r2SCAN predicts that P substituting for Si (site 8 of 10) in SnGeSi10 (Cm) (10% P) has a cell parameter a of 14.43 Å, a lattice constant b of 3.948 Å, a lattice parameter c of 9.217 Å, a mean distance between the dopant and its 4 nearest neighbours of 2.344 Å and a volumetric strain based on volume per atom of -1.378 %.
PBEsol predicts that FeCo2B (Pnma) has a cell parameter a of 5.194 Å, a lattice constant b of 6.488 Å and a lattice parameter c of 4.348 Å.
PBE predicts that rhombohedral barium zirconate (BaZrO3) (No. 166) (under -2% of biaxial strain in the (111) plane) has a cell parameter a of 5.860 Å and a lattice parameter c of 7.435 Å.
PBE gives orthorhombic Pb2TiSnO6 (No. 38) a cell parameter a of 3.998 Å, a lattice constant b of 7.997 Å and a lattice parameter c of 8.694 Å.
PBEsol gives the Fe_Co defect in tetragonal CoNiCu2 (No. 119) (12.5% Fe) a cell parameter a of 3.533 Å, a lattice parameter c of 6.975 Å, a mean distance between the dopant and its 12 nearest neighbours of 2.494 Å and a volumetric strain based on volume per atom of 0.349 %.
PBEsol gives TaNbAl6 (C2/m) a cell parameter a of 9.361 Å, a lattice constant b of 3.829 Å and a lattice parameter c of 7.661 Å.
PBE predicts that the N_C defect (site 1 of 3) in rhombohedral Ta4C3 (No. 160) (1 in 12) has a cell parameter a of 3.130 Å, a lattice parameter c of 30.67 Å, a mean distance between the dopant and its 6 nearest neighbours of 2.209 Å and a volumetric strain based on volume per atom of -0.323 %.
PBE+D3(BJ) predicts that the Sb_S defect (site 2 of 2) in trigonal SnPtS2Se2 (No. 156) (1 in 8) has a cell parameter a of 3.754 Å, a lattice parameter c of 10.74 Å, a mean distance between the dopant and its 3 nearest neighbours of 2.864 Å and a volumetric strain based on volume per atom of -0.541 %.
PBE predicts that C substituting for N in Ge2SiN4 (I-42d) (1 in 16) has a cell parameter a of 6.811 Å, a lattice parameter c of 6.685 Å, a mean distance between the dopant and its 3 nearest neighbours of 1.889 Å and a volumetric strain based on volume per atom of 1.097 %.
PBEsol predicts that B substituting for Si (site 2 of 4) in SnGeSi (P3m1) (1 in 12) has a cell parameter a of 4.092 Å, a lattice parameter c of 20.52 Å, a mean distance between the dopant and its 4 nearest neighbours of 2.210 Å and a volumetric strain based on volume per atom of -2.756 %.
In experiments on unstrained ThZn4 (body-centred tetragonal, I4/mmm), a = 4.273, c = 10.309 Å. PBEsol predicts that tetragonal ThZn4 (No. 139) (under -1.5% of biaxial strain in the (001) plane) has a cell parameter a of 4.155 Å and a lattice parameter c of 10.32 Å.
PBEsol predicts that orthorhombic SnGeO4 (No. 65) has a cell parameter a of 6.449 Å, a lattice constant b of 6.561 Å, a lattice parameter c of 3.061 Å, a ρ of 6.548 g/cm^3, an average nearest-neighbor distance of 1.928 Å and a minimum distance between any two atoms of 1.881 Å.
Measurements on BaMg2P2 (P-3m1) find a = 4.367 Å (powder, Guinier X-ray diffraction). r2SCAN predicts that trigonal BaMg2P2 (No. 164) has a cell parameter a of 4.361 Å and a lattice parameter c of 7.601 Å.
PBEsol predicts that N substituting for O (site 2 of 6) in Pb3ZrTi2O9 (Pmm2) (1 in 18) has a cell parameter a of 3.946 Å, a lattice constant b of 11.90 Å, a lattice parameter c of 4.252 Å, a mean distance between the dopant and its 2 nearest neighbours of 2.083 Å and a volumetric strain based on volume per atom of -0.052 %.
PBE+D3(BJ) predicts that the Hg_Tl defect (next to 3 Se and 1 Tl) in trigonal Tl2Ga2Se3Te (No. 156) (1 in 8) has a cell parameter a of 3.983 Å, a lattice parameter c of 16.43 Å, a mean distance between the dopant and its 4 nearest neighbours of 2.679 Å and a volumetric strain based on volume per atom of -1.217 %.
r²SCAN+D3(BJ) gives the N_O defect (3-fold site) in orthorhombic ScHO2 (No. 36) (6.25% N) a cell parameter a of 3.245 Å, a lattice constant b of 12.87 Å and a lattice parameter c of 4.039 Å.